Calculations on Sr3AsCl3 in Pm-3m, no. 221 with PET-OMAD-S (machine-learned potential) yield a B0 of 37 GPa.

Experimentally, unstrained SiO2 (amorphous) has a density of 2.27 g/cm³ (300 K). With r²SCAN, we obtain for SiO2 in P2_1/c, no. 14 (-0.75% equibiaxial strain in (100)) a cell length a of 8.479 Å, a unit-cell parameter b of 4.962 Å, a lattice constant c of 9.953 Å, a density ρ of 2.330 g/cm3, an average nearest-neighbor distance of 1.612 Å and a minimum first-shell coordination distance d_min of O of 1.611 Å.

With WC, we obtain for Au2RhTa in P4/mmm, no. 123 (remark: doubtful: it includes the strain energy of another functional's geometry) a ΔHf of 0.01 eV atom⁻¹.

With OFR2, we obtain for VNbCSn in P-3m1, no. 164 (remark: doubtful: it includes the strain energy of another functional's geometry) a ΔHf of -0.46 eV atom⁻¹.

Calculations on ZnHg3Te4 in R3m with PBEsol yield a lowest optical phonon frequency at Γ (imaginary shown as negative) of 18.99 cm-1.

With r2SCAN+SOC, we obtain for CrTiSi2C4 in P3m1 a calculated bandgap of 0.00 eV.

Calculations on Zn2TaMg in Fm-3m, no. 225 with BEEF-vdW yield a ΔHf of 0.23 eV atom⁻¹.

With HISS, we obtain for Mo3Co in Immm, no. 71 (+1% strain along [001], no Poisson relaxation) a mean density of states in a window of roughly ±0.2 eV centred on EF of 0.481 states/eV per atom, a spin polarisation near the Fermi level of -0.04 % and a maximum local spin moment of 2.099 μB.

With HISS, we obtain for Ga2ScLa in P4/mmm, no. 123 (+1% strain along [001], no Poisson relaxation) (remark: without LO-TO splitting) a top zone-centre optical mode of 206 cm-1.

Calculations on ordered TiTa0.5Nb0.5Cu4 in C2/m, no. 12 (-2% equibiaxial strain in (010)) with r²SCAN yield a cell length a of 8.315 Å, a unit-cell parameter b of 5.156 Å, a lattice constant c of 8.313 Å, a density ρ of 9.447 g/cm3, an average nearest-neighbor distance of 2.457 Å and a minimum first-shell coordination distance d_min of Ta of 2.578 Å.

With PET-OMat-S+D3(BJ) (machine-learned potential), we obtain for Ga5InSb5As in P3m1, no. 156 a ΔHf of -0.08 eV atom⁻¹.

In the lab, unstrained CuGeO3 (orthorhombic, Pmma) shows a highest zone-centre phonon of 880 cm⁻¹ (powder, 300 K, FT-Raman spectroscopy). With r2SCAN+D3(BJ), we obtain for orthorhombic CuGeO3 in Pmma (+1% biaxial strain in the (001) plane, other dimensions held) (remark: not the ground state; without LO-TO splitting) a top zone-centre optical mode of 864 cm-1.

With HSEsol, we obtain for ordered GaP0.875As0.125 in P3m1, no. 156 a calculated direct gap Eg,dir of 1.763 eV.

Calculations on ordered Zn0.5Hg0.5Se0.25S0.5Te0.25 in Pm, no. 6 with Stillinger-Weber (force field) yield a shear modulus (VRH average) of 25.48 GPa, an aggregate Young's modulus Y (VRH) of 68.16 GPa, a highest Γ-point phonon frequency of the simulation cell of 412.1 cm-1, a Hill-averaged Poisson ratio of 0.337, a polycrystalline longitudinal elastic wave velocity vl of 3.951 km/s and a transverse elastic wave velocity in the polycrystal of 1.957 km/s.

With r2SCAN+D3(BJ)-ATM, we obtain for ZrBi2ZnO6 in R3, no. 146 a static εr of 36.9.

With PBEsol, we obtain for Ti3AsN2 in P63/mmc an atomic volume of 11.4 Å³ per atom.

Calculations on YCs2SbTe4 in P2/m, no. 10 with PBEsol yield a ΔHf of -0.96 eV atom⁻¹.

Calculations on ScAgGeS4 in I-4, no. 82 (in the AgAlGeS4 lattice) with LDA yield a lowest optical phonon frequency at Γ (imaginary shown as negative) of 36.38 cm-1.

Calculations on CuTa5 in Cmmm, no. 65 with HSE06 yield a mean density of states in a window of roughly ±0.2 eV centred on EF of 0.496 states/eV per atom.

Calculations on AlCoIrZr in F-43m, no. 216 (+2.4% equibiaxial strain in (001)) with MACE-MPA-0 (machine-learned potential) yield a lowest optical phonon frequency at Γ (imaginary shown as negative) of 142.4 cm-1.

Calculations on Cd4RbP2As in P4/mmm, no. 123 with LDA (remark: without LO-TO splitting) yield a top zone-centre optical mode of 262 cm-1.

With r²SCAN, we obtain for Ni2TaSi2 in I4/mmm, no. 139 a ΔHf of -0.51 eV atom⁻¹.

With HSE06+D3, we obtain for Li2H6PtO6 in P-3 an atomic volume of 7.3 Å³ per atom.

With rVV10, we obtain for ordered Zr0.5Ti0.5Se0.75S1.25 in Cm, no. 8 a ΔHf of -1.41 eV atom⁻¹.

With MACE-MPA-0 (machine-learned potential), we obtain for SnMgPbS3 in Imm2, no. 44 (remark: without LO-TO splitting) a top zone-centre optical mode of 239 cm-1.

Calculations on Co3ScB2 in P6/mmm, no. 191 (ε_[11-20] = +2%, uniaxial) with WC yield a calculated bandgap of 0.00 eV.

Calculations on Mo2TaN in Cmmm, no. 65 with SevenNet-l3i5 (machine-learned potential) yield an atomic volume of 13.8 Å³ per atom.

Calculations on Ag2CuLu3O6 in C2/m, no. 12 with PBEsol yield a ΔHf of -2.30 eV atom⁻¹.

Calculations on Ga2NP in R3m, no. 160 (ε_[1-100] = +1%, uniaxial) with PBEsol yield an atomic volume of 15.6 Å³ per atom.

Calculations on BaTaNbO6 in Cm with r²SCAN yield a CBM effective mass of 1.32 mₑ.

Calculations on GaCuSeTe in I2_12_12_1, no. 24 with TM yield an atomic volume of 24.0 Å³ per atom.

Calculations on Ba2Tl2O5 in Ima2 (-1.2% biaxial strain in the (001) plane) with r²SCAN yield a cell length a of 17.00 Å, a unit-cell parameter b of 6.208 Å, a lattice constant c of 6.151 Å, a density ρ of 7.812 g/cm3, an average nearest-neighbor distance of 2.263 Å and a minimum first-shell coordination distance d_min of Ba of 2.637 Å.